{"compound": "rhombohedral Ca2 Cl2 S1", "space_group": "R-3m, #166", "method": "r²SCAN+rVV10", "bulk modulus [GPa]": 25}
{"compound": "antiperovskite Mn3GaC", "lab value": "volume 11.83 Å³/atom (diffraction)", "method": "PBEsol", "volume [Å³ per atom]": 10.6}